fluorite CdF₂ [Fm-3m]
functional: RPBE
ΔEf: -2.1 eV atom⁻¹
experimental value: formation enthalpy = -700.4 kJ/mol, or -2.42 eV/atom (C1 (fluorite), 298.15 K)

KTaO3 [Pm-3m]
functional: r²SCAN
ΔEf: -2.9 eV atom⁻¹
experimental value: formation enthalpy = -1408 kJ/mol (perovskite, powder, calorimetry)

α-LiAlSi₂O₆
functional: r²SCAN
ΔEf: -3.0 eV atom⁻¹
experimental value: formation enthalpy = -3055 kJ/mol (α-spodumene)

TiAu2 [I4/mmm]
functional: rev-vdW-DF2
ΔEf: -0.5 eV atom⁻¹